1. Cd3ZnSe2Te2 in P3m1, -3% uniaxial strain along [0001]: PBE+U calculated bandgap energy 0.19 eV
2. In4Se3S, nanosheet, +2.4% biaxial strain in its plane: HSE06@PBE calculated bandgap energy 1.82 eV
3. Ru4GeSi3 in No. 146: rSCAN (remark: doubtful: the gap is so narrow that the bands may be inverted) average electron effective mass 1.18 m_e
4. Mo3WS6Se2 in No. 8, +4.5% biaxial strain in the (100) plane, other dimensions held: r2SCAN+D3(BJ) energy relative to the unstrained structure 59.39 meV atom⁻¹, ⟨σ_∥⟩ (tension positive) 10.64 GPa
5. Mn3Si (manganese silicide) in No. 221, on the lattice of Ni3Si: GGA-PBEsol (remark: doubtful) avg. Fermi velocity v_F 2.343 10⁵ m/s
6. KLaHf2O6 (potassium lanthanum hafnium oxide) in No. 121, +3% uniaxial strain along [001]: r2SCAN+D3(BJ) energy relative to the unstrained structure 10.37 meV atom⁻¹, uniaxial stress σ (positive in tension) 7.836 GPa
7. CuAu-type InCuSe2, +1% uniaxial strain along [001]: GGA-PBE volume per atom 25.5 Å³/atom; vs lab value: unstrained InCuSe2 (I-42d): volume 24.29 Å³/atom (diffraction)
8. SnHf3O8 (tin hafnium oxide) in No. 156: GGA-PBE average electron effective mass 1.06 m_e
9. AgNi5Sn2 intermetallic in No. 6: GGA-PBE DOS near E_F (about ±0.2 eV) 0.714 states/eV per atom
10. Mn3CoSi4 in R3: r2SCAN meta-GGA calculated bandgap energy 0.00 eV
11. NbSi5C6 in P3m1: GGA-PBEsol (remark: doubtful: it includes the strain energy of another functional's geometry) ΔH_f -0.10 eV per atom
12. HfSnO4 (hafnium tin oxide) in No. 14: LAK calculated bandgap energy 3.56 eV
13. HfSn3O8 in C2/m, on the lattice of HfTi3O8: GGA-PBE lowest ω_opt(Γ) (< 0 if imaginary) 85.05 cm-1
14. W7Cr in C2/m: PET-OMat-S (machine-learned potential) K_0 283 GPa
15. Mg2CdZn5O8 in Cm, +1% biaxial strain in the (001) plane, other dimensions held: GGA-PBEsol average electron effective mass 0.18 m_e
16. VNbO4 (vanadium niobium oxide) in No. 65: r2SCAN meta-GGA net magnetization 0.32 μB/atom
17. HgSnSeTe in No. 160: PET-OMAD-S (machine-learned potential) K_0 55 GPa
18. Pb3ZrTi2O9 (lead zirconium titanium oxide) in No. 99: GGA-PBE orientationally averaged effective hole mass (harmonic average) 0.486 m_e
19. CsRbVF7 (cesium rubidium vanadium fluoride) in No. 59: PBE+U ΔH_f -2.98 eV per atom
20. CdHgSSe in No. 25: Stillinger-Weber (force field) volume per atom 26.4 Å³/atom
21. Al3PAs2 in No. 156: RPBE orientationally averaged effective hole mass (harmonic average) 0.267 m_e, modulus of rigidity (Hill average) 41.68 GPa, Young's modulus (Voigt–Reuss–Hill average) 103.9 GPa, C11 131.1 GPa, C12 40.90 GPa
22. rhombohedral Sb in No. 166, +1.5% uniaxial strain along [0001]: GGA-PBE (remark: without LO-TO splitting) highest optical phonon frequency at Γ 148 cm-1; vs lab value: unstrained Sb (rhombohedral beta-phase (grey arsenic type), R-3m): highest zone-centre phonon 149.2 cm⁻¹ (Raman spectroscopy)
23. Ca3WO6 (calcium tungsten oxide) in No. 148, at 8 GPa: GGA-PBEsol (remark: without LO-TO splitting) highest optical phonon frequency at Γ 835 cm-1; vs lab value: Ca3WO6 (P21/c) at ambient pressure: highest zone-centre phonon 811 cm⁻¹ (powder, Raman)
24. ZnGeN2 in No. 156, +1.5% biaxial strain in the (0001) plane: PBE+D3(BJ) calculated bandgap energy 0.00 eV; vs lab value: unstrained ZnGeN2 (orthorhombic, Pna21): band gap 3.3 eV (direct)
25. BaSrNb2O6 in P4/mmm: MACE-MPA-0 (machine-learned potential) modulus of rigidity (Hill average) 72.53 GPa, Young's modulus (Voigt–Reuss–Hill average) 189.4 GPa, C11 310.0 GPa, C12 90.98 GPa, C13 88.87 GPa, C33 307.7 GPa
26. TiZrPbSrO6 in No. 25: GW (G₀W₀@PBE) calculated bandgap energy 4.21 eV
27. PbZrO3 (lead zirconium oxide) in No. 38, -0.8% biaxial strain in the (010) plane: r2SCAN meta-GGA orientationally averaged effective hole mass (harmonic average) 0.592 m_e, energy relative to the unstrained structure 1.544 meV atom⁻¹, ⟨σ_∥⟩ (tension positive) -1.879 GPa
28. InCuPI in No. 24: DFT-LDA calculated smallest valence-to-conduction band gap at the same k-point 0.194 eV
29. stannite CdCu2GeSe4, -3.6% biaxial strain in the (001) plane, other dimensions held: PBEsol0 calculated bandgap energy 1.42 eV; vs lab value: unstrained CdCu2GeSe4 (I-42m): band gap 1.29 eV (300 K)
30. In2Al3P5 (indium aluminum phosphide) in No. 44, +2% biaxial strain in the (100) plane: HSE06@PBE calculated smallest valence-to-conduction band gap at the same k-point 1.828 eV
31. Fe2PtNi intermetallic in No. 47: BLYP DOS near E_F (about ±0.2 eV) 0.589 states/eV per atom, avg. Fermi velocity v_F 4.310 10⁵ m/s, spin polarization ratio near the Fermi energy -46.30 %, maximum spin magnetic moment on a single atom 2.686 μ_B
32. Ge2SSe in No. 26: HSE06 hybrid DFT calculated bandgap energy 1.51 eV; vs lab value: Ge2SSe (alloy, Pnma): band gap 1.38 eV (polarised absorption and photoreflectance)